{"formula": "Cs2LiSb", "sg": "Cmcm", "case": "P on the Sb site (P_{Sb}), 1 in every 8 substituted", "xc": "DD-r2SCANH", "computed widest gap near the Fermi level [eV]": 2.070, "computed gap between filled and empty levels [eV]": 2.070}
{"formula": "Ga8TeSe4S3", "sg": "P3m1", "xc": "TM", "computed widest gap near the Fermi level [eV]": 0.540, "computed gap between filled and empty levels [eV]": 0.540}
{"formula": "La2MoO6", "sg": "I41/acd", "xc": "GW (G₀W₀@PBEsol)", "computed widest gap near the Fermi level [eV]": 4.633, "computed gap between filled and empty levels [eV]": 4.633, "expt.": "optical gap = 3.65 eV (at an unstated temperature, by reflection spectroscopy, on a powder)"}
{"formula": "Rb2AgTaS4", "sg": "P-1", "case": "P on the S site (P_{S}), 1 in every 16 substituted", "xc": "DD-r2SCANH", "remark": "doubtful", "computed widest gap near the Fermi level [eV]": 2.544}
{"formula": "BaVAsO6", "sg": "P312", "case": "neutral O vacancy (Vac_{O}), 27-site supercell", "xc": "r²SCAN", "computed widest gap near the Fermi level [eV]": 1.570}
{"formula": "TiS2", "case": "Bi substituting for S in a sheet, 1 in 24", "xc": "MS1", "computed widest gap near the Fermi level [eV]": 0.929, "computed gap between filled and empty levels [eV]": 0.000}
{"formula": "rhombohedral barium cyanamide", "xc": "r2SCAN0", "computed widest gap near the Fermi level [eV]": 4.146, "computed gap between filled and empty levels [eV]": 4.146}
{"formula": "ScZn3AlO6", "sg": "R3m", "case": "neutral O vacancy (V_{O}) (site 2 of 6), 33-site supercell", "xc": "HSE", "computed widest gap near the Fermi level [eV]": 3.701, "computed gap between filled and empty levels [eV]": 3.701}